Computed values

| Crystal | Symmetry | System | experimental value | Theory | Calculated band gap E_g [eV] |
|---|---|---|---|---|---|
| cuprite Cu2O | - | uniaxial strain ∥ [111]: -3% | unstrained Cu2O (Pn-3m): band gap = 2.17 eV (0 K) | DFT-HSE06 | 2.04 |
| zinc-blende InP | F-43m | (001) in-plane biaxial strain of +2% | unstrained InP (F-43m): band gap = 1.35 eV (300 K) | DFT-PBE | 0.20 |
| C3 Si2 Ti1 | I-4m2 | under biaxial strain of +2% in the (001) plane, other dimensions fixed | - | HSEsol | 1.62 |
| intermetallic Ni2CuAl2 | I4/mmm | - | - | DFT-PBEsol | 0.00 |
| Sr2SnZrO6 | Pmm2 | at 12 GPa | - | HSE06@PBE | 5.21 |
| ordered Hf0.75Zr0.25O2 | Cmmm | at a pressure of 2.5 GPa | - | DFT-PBE | 3.48 |
| ordered TiGe0.25Si1.75 | C2 | uniaxial strain ∥ [010]: -1.2% | - | DFT (LDA) | 0.00 |
| cubic SrMoO3 | Pm-3m | - | - | r2SCAN+SOC | 0.00 |
| As1 B2 Sb1 | P-4m2 | (001) in-plane biaxial strain of -1% | - | DFT-HSE06 | 1.39 |
| CuI (copper iodide) | - | 2D slab, +3% in-plane uniaxial strain perpendicular to the shortest lattice vector, other dimensions fixed | - | GFN1-xTB (tight binding) | 5.21 |
| GaSc3O6 (gallium scandium oxide) | R3 | (0001) in-plane biaxial strain of +1% | - | DFT (LDA) | 4.05 |
| ordered KCl0.5Br0.5 | Cm | - | - | HSE06@PBE | 5.76 |
| ordered Mg0.5Zn0.5O | I41/amd | uniaxial strain ∥ [100]: +0.5% | Mg0.5Zn0.5O (alloy): band gap = 4.5 eV (film) | HSE06@PBE | 3.78 |
| BaSrTi2O6 (barium strontium titanium oxide) | R3m | - | BaSrTi2O6 (alloy, Pm-3m): band gap = 3.46 eV (film, optical absorption edge) | HSEsol | 3.51 |
| GeSi5N8 | Pm | -2% biaxial strain in the (010) plane | - | MS2 | 4.34 |
| TaBiV2O10 (tantalum bismuth vanadium oxide) | P4 | - | - | HSEsol | 1.50 |